Computed values

We ran r²SCAN on La2IrIn8 [P4/mmm] and found that its V/N is 25.2 A^3/atom. In the lab, La2IrIn8 (P4/mmm) shows a volume of 24.79 Å³/atom (293 K, diffraction). We ran r²SCAN on K3Sb4O10(BO3) [P-1] and found that its V/N is 14.3 A^3/atom. Measurements on K3Sb4O10(BO3) (P-1) find a volume of 14.25 Å³/atom (diffraction).